Computed values

trigonal Ag5Au4Sb3 (P3m1) was studied in vdW-DF-cx, where its average DOS within approximately ±0.4 eV of the Fermi level equals 0.276 states/eV per atom.
orthorhombic NbTiO4 (Pmma) (-2.25% uniaxial strain along [010], other dimensions held) was studied in DFT (r2SCAN) (remark: doubtful: the average over energy may be far from the value at the Fermi level itself, and can even change the other way), where its average DOS within approximately ±0.4 eV of the Fermi level equals 0.592 states/eV per atom.
monoclinic NiCo4Si10 (C2/m) (-2.4% uniaxial strain along [010]) was studied in optB88-vdW, where its average DOS within approximately ±0.4 eV of the Fermi level equals 0.299 states/eV per atom, its strain energy per atom equals 4.330 meV per atom and its tension-positive uniaxial stress equals -4.229 GPa.
Within DFT (PBEsol), orthorhombic Fe2BaOS2 (Pmmn) is found to have an average DOS within approximately ±0.4 eV of the Fermi level of 0.632 states/eV per atom and a largest atomic spin magnetic moment of 2.985 μB. Experiment gives it an ordered moment of 3.17 μB (for Fe, 1.8 K, neutron powder diffraction).
tetragonal AgCs2SbBr6 (P4/mmm) (P4/mmm order with 33% unlike pairs) was studied in DFT (r2SCAN), where its average DOS within approximately ±0.4 eV of the Fermi level equals 0.108 states/eV per atom.
cubic AlCo4SiO8 (F-43m) (+1.2% uniaxial strain along [111]) was studied in DFT (PBE), where its average DOS within approximately ±0.4 eV of the Fermi level equals 0.587 states/eV per atom, its spin polarisation in the vicinity of the Fermi level equals -88.75 %, its largest atomic spin magnetic moment equals 2.623 μB, its strain energy per atom equals 0.856 meV per atom and its tension-positive uniaxial stress equals 2.352 GPa.
cubic AuMn (Pm-3m) was studied in LDA+SOC, where its average DOS within approximately ±0.4 eV of the Fermi level equals 0.652 states/eV per atom and its largest atomic spin magnetic moment equals 3.591 μB. As measured, AuMn (phase not stated) has an ordered moment of 4.6 μB (for Mn, neutron diffraction).
Within DFT (PBEsol), monoclinic Mo2SiGe3 (Pm) (at 15 GPa) is found to have an average DOS within approximately ±0.4 eV of the Fermi level of 0.120 states/eV per atom.
orthorhombic NbTaC2 (Imma) was studied in DFT (PBE), where its average DOS within approximately ±0.4 eV of the Fermi level equals 0.341 states/eV per atom and its ΔE relative to the R-3m configuration equals 0.685 meV per atom.
Within DFT (PBEsol), orthorhombic TiW2HfO8 (Pmmm) (-2.4% biaxial strain in the (010) plane) is found to have an average DOS within approximately ±0.4 eV of the Fermi level of 0.550 states/eV per atom.
Within revTPSS, monoclinic NiCoRu2Si8 (Cm) (-1% uniaxial strain along [001]) is found to have an average DOS within approximately ±0.4 eV of the Fermi level of 0.288 states/eV per atom.
Within PW91, rhombohedral Fe6LiGe3Si (R3m) is found to have an average DOS within approximately ±0.4 eV of the Fermi level of 0.756 states/eV per atom, a spin polarisation in the vicinity of the Fermi level of -48.12 % and a largest atomic spin magnetic moment of 1.699 μB.
tetragonal VTa3S10 (P4mm) (at 3 GPa) was studied in DFT (PBE), where its average DOS within approximately ±0.4 eV of the Fermi level equals 0.485 states/eV per atom and its spin polarisation in the vicinity of the Fermi level equals 9.25 %.
Within PBE+D3(BJ), trigonal VSSe (P3m1) (-2% biaxial strain in the (0001) plane) is found to have an average DOS within approximately ±0.4 eV of the Fermi level of 0.557 states/eV per atom, a spin polarisation in the vicinity of the Fermi level of -11.42 %, a largest atomic spin magnetic moment of 0.708 μB, a strain energy per atom of 9.034 meV per atom and an average in-plane stress (σxx + σyy)/2 (tensile > 0) of -4.088 GPa.
HfZr3Se8 (C2/m) (+1.8% shear strain between [100] and [010]) was studied in DFT (PBEsol) (remark: doubtful), where its average DOS within approximately ±0.4 eV of the Fermi level equals 0.341 states/eV per atom.
Within DFT (LDA), monoclinic MoBaP2O8 (C2/m) (remark: doubtful) is found to have an average DOS within approximately ±0.4 eV of the Fermi level of 0.258 states/eV per atom and a spin polarisation in the vicinity of the Fermi level of 88.75 %.
orthorhombic SnMg14Sb (Amm2) (+2.4% biaxial strain in the (001) plane, other dimensions held) was studied in AM05, where its average DOS within approximately ±0.4 eV of the Fermi level equals 0.407 states/eV per atom.
Within GFN1-xTB (tight binding), TaW3S2Se6 (Pm) is found to have an average DOS within approximately ±0.4 eV of the Fermi level of 0.273 states/eV per atom, a modulus of rigidity (Hill average) of 33.79 GPa and a Hill Young's modulus EH of 84.61 GPa.
NbV3O8 (Cmmm) was studied in optB88-vdW+U, where its average DOS within approximately ±0.4 eV of the Fermi level equals 0.137 states/eV per atom, its spin polarisation in the vicinity of the Fermi level equals 98.09 % and its largest atomic spin magnetic moment equals 1.401 μB.
Within DFT (PBE), monoclinic Pt8GeSi7 (Cm) is found to have an average DOS within approximately ±0.4 eV of the Fermi level of 0.257 states/eV per atom.
Within SCAN, hexagonal Sn6Co6Mg (P6/mmm) is found to have an average DOS within approximately ±0.4 eV of the Fermi level of 0.765 states/eV per atom.
hexagonal Ir6HfBaSi4 (P6/mmm) was studied in DFT (PBEsol), where its average DOS within approximately ±0.4 eV of the Fermi level equals 0.356 states/eV per atom.
Within DFT (PBEsol), trigonal MoNbN2 (P-3m1) is found to have an average DOS within approximately ±0.4 eV of the Fermi level of 0.420 states/eV per atom.
Within DFT (r2SCAN), orthorhombic Sn (Cmce) is found to have an average DOS within approximately ±0.4 eV of the Fermi level of 0.523 states/eV per atom.
monoclinic Pt2Sr3S7 (C2/m) (at 1 GPa) was studied in rev-vdW-DF2 (remark: doubtful), where its average DOS within approximately ±0.4 eV of the Fermi level equals 0.465 states/eV per atom.
Sn7Ge3C2 (P3m1) was studied in DFT (PBEsol), where its average DOS within approximately ±0.4 eV of the Fermi level equals 0.287 states/eV per atom.
Within PBE+D4, monoclinic Cu5In3O4 (C2/m) is found to have an average DOS within approximately ±0.4 eV of the Fermi level of 0.203 states/eV per atom.
W3Hf2Si10 (C2/m) (on the lattice of W3Mo2Si10) was studied in DFT (PBE), where its average DOS within approximately ±0.4 eV of the Fermi level equals 0.258 states/eV per atom.
CrTiNbN3 (P-3m1) (+3.6% uniaxial strain along [0001], other dimensions held) was studied in RPBE, where its average DOS within approximately ±0.4 eV of the Fermi level equals 0.459 states/eV per atom, its spin polarisation in the vicinity of the Fermi level equals 6.27 % and its largest atomic spin magnetic moment equals 2.462 μB.
Within DFT (LDA), rhombohedral Fe7O8 (R-3m) (-3% uniaxial strain along [0001]) is found to have an average DOS within approximately ±0.4 eV of the Fermi level of 0.930 states/eV per atom, a spin polarisation in the vicinity of the Fermi level of -5.50 % and a largest atomic spin magnetic moment of 3.379 μB.
ReMoO6 (P4212) was studied in DFT (r2SCAN), where its average DOS within approximately ±0.4 eV of the Fermi level equals 0.163 states/eV per atom.
Within vdW-DF-cx, WVO4 (P21/c) (spins alternating (001) planes) is found to have an average DOS within approximately ±0.4 eV of the Fermi level of 0.544 states/eV per atom, a largest atomic spin magnetic moment of 0.765 μB and a ΔE with respect to the FM-initialized state of 10.42 meV per V atom.